Simulation summary

With SevenNet-0 (machine-learned potential), we obtain for LiYPdSi [F-43m] (remark: without LO-TO splitting) a highest-frequency Γ mode without LO–TO splitting of 350 cm⁻¹.

With r2SCAN+SOC, we obtain for KIn4 [I4/mmm] an average volume per atom of 29.9 Å3/atom.

Calculations on monoclinic CsK2RbAu2P2 [Pm] (-1% biaxial strain in the (001) plane) with TASK yield a theoretical electronic band gap of 1.77 eV.

Calculations on scheelite-type SrMoO4 [I41/a] (+0.75% biaxial strain in the (001) plane) with LDA yield a theoretical min. direct gap of 3.688 eV.

Calculations on trigonal Ba2TiMnSe6 [P-3m1] (+0.75% biaxial strain in the (0001) plane) with HSE06 (remark: not the ground state) yield an average volume per atom of 26.5 Å3/atom.

With PBEsol, we obtain for tetragonal FeCo2Rh [I-4m2] (at 4 GPa) an average volume per atom of 11.2 Å3/atom.

Calculations on monoclinic LaAlSeS [Pm] with TM yield an average volume per atom of 23.2 Å3/atom.

Calculations on IrNiCu2 [P4mm] with HSE06 (remark: without LO-TO splitting) yield a highest-frequency Γ mode without LO–TO splitting of 258 cm⁻¹.

With PBEsol+DMFT, we obtain for orthorhombic CrCu5 [Cmmm] a long-time d-shell moment in the paramagnet (maximum over sites) of 4.081 μ_B and a maximum instantaneous local moment of a d shell of 4.199 μ_B.

With TASK, we obtain for trigonal CdZn2Se2Te [P3m1] a CBM effective mass of 0.15 mₑ.

Experimentally, MoSSe (Janus 2H-type monolayer, P3m1) has a highest zone-centre phonon of 444 cm⁻¹ (monolayer, 10 K, Raman). With GFN1-xTB (tight binding), we obtain for MoSSe [Cm] (+0.75% biaxial strain in the (100) plane) (remark: doubtful: it relaxed to a cell whose proportions differ from the given one's by over 8%; without LO-TO splitting) a highest-frequency Γ mode without LO–TO splitting of 366 cm⁻¹.

Calculations on rhombohedral LaNi2Ga [R-3m] with PET-OMat-S (machine-learned potential) yield a second-order elastic constant C44 of 20.40 GPa, an isotropic Poisson ratio (VRH) of 0.328, a longitudinal sound velocity vl (polycrystalline) of 4.084 km s⁻¹, a S-wave velocity of the polycrystalline material of 2.068 km s⁻¹ and a Debye temperature from elastic constants of 261.8 K.

With r2SCAN+D3(BJ), we obtain for SeOF2 [Pca21] (at 4 GPa) (remark: without LO-TO splitting) a highest-frequency Γ mode without LO–TO splitting of 937 cm⁻¹.

With LDA, we obtain for monoclinic MgY2F8 [C2/m] (+3% uniaxial strain along [010]) a theoretical electronic band gap of 7.11 eV.

With HSE06, we obtain for monoclinic NaAlSe2 [C2/c] an average volume per atom of 25.6 Å3/atom.

Calculations on tetragonal Y3Ru2Cd [P4/mmm] (on the lattice of Y3Ru2In) with GAM yield a density of electronic states g(E) within roughly 0.2 eV on either side of the Fermi level of 0.730 states/eV per atom.

Calculations on tetragonal BaSe2S [P-421m] (-1% uniaxial strain along [100]) with HISS yield an average volume per atom of 27.8 Å3/atom.

Calculations on tetragonal LaV2Si2C [P4/mmm] with PBEsol (remark: without LO-TO splitting) yield a highest-frequency Γ mode without LO–TO splitting of 623 cm⁻¹.

Calculations on orthorhombic Mo6B3C [Amm2] (-1% biaxial strain in the (001) plane) with OFR2 yield an average volume per atom of 11.1 Å3/atom.

With SevenNet-l3i5+D3(BJ) (machine-learned potential), we obtain for orthorhombic GaAlIn2PAs3 [Pmm2] an average volume per atom of 24.8 Å3/atom.

With r2SCAN+rVV10, we obtain for MgPd2Ag [P4/mmm] (on the lattice of MgPd2Zn) a density of electronic states g(E) within roughly 0.2 eV on either side of the Fermi level of 0.230 states/eV per atom and a Fermi velocity averaged over the Fermi surface of 10.62 10⁵ m/s.

With r²SCAN, we obtain for rhombohedral Mg2Pb3S3Se2 [R-3m] (-2% biaxial strain in the (10-10) plane) an average volume per atom of 23.6 Å3/atom.

Calculations on monoclinic Cu2Ga2STe3 [C2] with PET-OMat-S+D3(BJ) (machine-learned potential) yield a lowest zone-center optical phonon frequency (negative if imaginary) of 51.78 cm⁻¹.

Calculations on trigonal CaLaIr [P3m1] with PBEsol yield a lowest zone-center optical phonon frequency (negative if imaginary) of 92.64 cm⁻¹.

Calculations on Zr2TiCo6Sn3 [Immm] with BEEF-vdW yield a magnetic moment of 0.50 μB/atom.

With PBEsol, we obtain for rhombohedral KAlSbH [R3m] a bulk modulus B0 of 28 GPa.

With r2SCAN+rVV10, we obtain for monoclinic MoOBr2I2 [C2/m] (-0.75% biaxial strain in the (001) plane) a lowest zone-center optical phonon frequency (negative if imaginary) of -48.18 cm⁻¹.

With HSEsol+SOC, we obtain for tetragonal Nb5Mo3 [P4/mmm] an average volume per atom of 16.4 Å3/atom.

Calculations on monoclinic Mg2Sn2P3As [C2] with PBEsol (remark: without LO-TO splitting) yield a highest-frequency Γ mode without LO–TO splitting of 353 cm⁻¹.

With r²SCAN, we obtain for CaMg2Cd2 [I4/mmm] a ΔEf of -0.19 eV/atom.

With HSE06, we obtain for tetragonal Mg2GeSe4 [I-42m] a ΔEf of -0.93 eV/atom.

Calculations on monoclinic ScGe2SbSeS4 [Cm] with HSE06 yield a theoretical electronic band gap of 1.14 eV.